Calculations on Y2ScAlO6 [R-3] (constrained to the La2ScAlO6 lattice) with PBEsol yield a calculated lowest direct band-gap energy E_dir of 4.286 eV.

With GW (G0W0 from LDA), we obtain for B3 aluminum phosphide (constrained to the GaP lattice) a calculated lowest direct band-gap energy E_dir of 4.367 eV. Experiment gives unstrained AlP (F-43m) a smallest direct gap of 3.62 eV.

Calculations on In4AlPAs4 [Cm] (-1% (010) biaxial strain) with rev-vdW-DF2 yield a calculated lowest direct band-gap energy E_dir of 0.187 eV.

With PW91, we obtain for InGaAlP3 [P3m1] (+3.6% shear strain between [1-100] and [0001]) a calculated lowest direct band-gap energy E_dir of 0.921 eV.

With PBE, we obtain for Ba2AgSb [Fm-3m] (-1% biaxial strain in the (110) plane) a calculated lowest direct band-gap energy E_dir of 0.606 eV.

Calculations on Ga4Te2SeS [Pm] with LDA yield a calculated lowest direct band-gap energy E_dir of 0.432 eV.

Calculations on Ba2BiTaO6 [Pmm2] (+4.5% biaxial strain in the (100) plane) with HSE06@PBE yield a calculated lowest direct band-gap energy E_dir of 3.143 eV. In experiments on Ba2BiTaO6 (R-3), the band gap is 3.2 eV (film, 40 nm, optical absorption).

Calculations on H2ZnSO5 [P-1] (-1.2% (100) biaxial strain) with HSE06@PBE yield a calculated lowest direct band-gap energy E_dir of 6.661 eV.